rhombohedral zirconium molybdenum nitride ZrMoN2 (R-3m), biaxially strained by -0.75% in the (0001) plane | PBEsol | density of states within about 0.2 eV of the Fermi level 0.519 states/eV per atom | energy relative to the unstrained cell 1.746 meV/atom | mean in-plane stress, positive in tension -3.063 GPa
MgZn3O4 (P3m1), +0.8% biaxial strain in the (0001) plane | GW (G0W0 from PBEsol) | calculated band gap 2.5 eV [expt.: Mg0.25Zn0.75O (alloy, wurtzite, P63mc): band gap = 3.8 eV (film, 300 K, optical absorption)]
cubic osmium germanide OsGe (P213), biaxially strained by -0.8% in the (111) plane | PET-OMAD-S+D3(BJ) (machine-learned potential) (remark: without LO-TO splitting) | top optical phonon 315 cm⁻¹
parascandolaite (potassium trifluoromagnesate) | r²SCAN | volume 13 Å³ per atom [expt.: volume = 12.70 Å³/atom (diffraction)]
cubic strontium difluoride | PBEsol | volume 16 Å³ per atom [expt.: volume = 16.26 Å³/atom (diffraction)]
monoclinic strontium zinc nitride SrZn2N2 (P2/m) | LAK | density of states within about 0.2 eV of the Fermi level 0.154 states/eV per atom
TaWSn2S8 (Pmm2) | LDA (remark: doubtful: it includes the strain energy of another functional's geometry) | energy of formation -0.5 eV per atom
Zr2WMoS8 (P3m1), at 3 GPa | PBE+D3(BJ) | lattice constant a 3.300 Å | lattice constant c 23.29 Å | density 5.434 g/cm³ | mean distance to the nearest neighbour 2.470 Å | shortest distance from Zr to its first shell of neighbours 2.505 Å | longest distance from Zr to its first shell of neighbours 2.514 Å
tetragonal barium titanium ruthenium oxide Ba2TiRuO6 (P4/mmm) | r²SCAN | net moment 0.2 μB per atom
NaLuS2 (R-3m), +3.6% shear strain between [1-100] and [11-20] | r²SCAN (remark: doubtful) | mean electron mass 0.51 electron masses
tetragonal cesium potassium manganese fluoride CsKMnF4 (P4/mmm) | PBE+U | largest spin moment on one atom 4.660 μB
monoclinic indium silver oxide In3Ag5O4 (Cm), at a pressure of 10 GPa | PBEsol | density 8.250 g/cm³ | mean distance to the nearest neighbour 2.055 Å | shortest distance from Ag to its first shell of neighbours 1.997 Å | longest distance from Ag to its first shell of neighbours 2.151 Å | change in volume -14.14 %
MgSnSeTe (Ima2) | PBE | energy of formation -0.6 eV per atom
monoclinic Nb1 S2 Se6 W3 (Pm) | PBE+D3(BJ) | density of states within about 0.4 eV of the Fermi level 0.259 states/eV per atom
chalcopyrite copper indium selenide (I-42d) | HSE06 | calculated band gap 0.7 eV [expt.: band gap = 1.02 eV (chalcopyrite)]
CuAu-ordered GaP0.5As0.5, biaxially strained by +1% in the (100) plane | GFN1-xTB (tight binding) | energy relative to the unstrained cell 1.785 meV/atom | mean in-plane stress, positive in tension 1.235 GPa
orthorhombic Hg1 I2 N1 P1 (Amm2) | LDA (remark: doubtful: the k-points may have missed a band edge, or a crossing of bands) | mean electron mass 0.80 electron masses
cubic calcium gold nitride Ca2AuN (Fm-3m), at a pressure of 5 GPa | PBEsol | volume 17 Å³ per atom [expt.: Ca2AuN (Cmcm) at ambient pressure: volume = 19.89 Å³/atom (diffraction)]
In5NP3As (Cc), Cc order with 42% unlike pairs | GFN1-xTB (tight binding) | energy relative to the Cm order -8.429 meV/atom
orthorhombic tantalum tungsten molybdenum phosphide TaWMo2P4 (Pmm2) | LAK | density of states within about 0.2 eV of the Fermi level 0.345 states/eV per atom
InSbSeTe2 (Imm2), on the lattice of BiSbSeTe2 | PBE | mean distance to the nearest neighbour 3.079 Å | mean distance from the In site to its 6 nearest neighbours 3.170 Å
cubic platinum lithium silicide PtLiSi (F-43m) | AM05 | density of states within about 0.2 eV of the Fermi level 0.440 states/eV per atom | mean Fermi velocity 8.310 10⁵ m/s
rhombohedral B4 Hf5 N1 (R-3m) | r²SCAN | volume 13 Å³ per atom
Pb4Sn3S5Se2 (R3m) | PET-MAD-S 1.6 (machine-learned potential) | energy of formation -0.6 eV per atom
delta-TaN (Fm-3m) | MS2 | mean Fermi velocity 10.12 10⁵ m/s
monoclinic ordered Ga0.5Al0.5N (C2/m) | r²SCAN | lowest optical phonon at the zone centre (negative if imaginary) 160.6 cm⁻¹ | mean electronic relative permittivity 5.868 | long-wavelength refractive index (mean over directions) 2.422 [expt.: Ga0.5Al0.5N (alloy, P63mc): electronic permittivity = 4.4 (film, in the basal plane, infrared ellipsometry)]
cubic elemental iron (Fe) (Im-3m) | PBEsol | elastic constant C12 169.6 GPa | elastic constant C44 122.4 GPa | largest spin moment on one atom 2.102 μB | Poisson's ratio (Hill average) 0.302 | longitudinal speed of sound in a polycrystal 6.388 km/s | transverse speed of sound in a polycrystal 3.399 km/s [expt.: C12 = 136 GPa (bcc, single crystal, 300 K, adiabatic), C44 = 112 GPa (bcc, single crystal, 298 K), ordered moment = 2.22 μB (bcc, for Fe, polarised neutron diffraction), Poisson's ratio = 0.286 (298 K, approximate), longitudinal speed of sound = 5.85 km/s (polycrystal, 293 K), transverse speed of sound = 3.2 km/s (isotropic average)]
orthorhombic Co-Pt-Ni compound Co2PtNi (Cmmm), -0.75% [001] uniaxial strain | PBEsol | lattice constant a 5.048 Å | lattice constant b 7.256 Å | lattice constant c 2.561 Å | density 13.16 g/cm³ | mean distance to the nearest neighbour 2.524 Å | shortest distance from Ni to its first shell of neighbours 2.524 Å
rhombohedral cobalt monoaluminide (CoAl) (R-3m), ferromagnetic | PBE | energy of formation -0.2 eV per atom [expt.: CoAl (Pm-3m): formation enthalpy = -26.4 kcal/mol (298 K)]
Ta2NbPO10 (Amm2), on the lattice of Ta2NbVO10 | r2SCAN+D3(BJ) | calculated smallest direct gap 3.443 eV
magnesium diiodide (MgI2), 2D slab | PET-OMat-S+D3(BJ) (machine-learned potential) (remark: without LO-TO splitting) | top optical phonon 288 cm⁻¹
tetragonal Ge2 Pb1 Si1 (P-4m2), -0.5% [110] uniaxial strain | AM05 | volume 26 Å³ per atom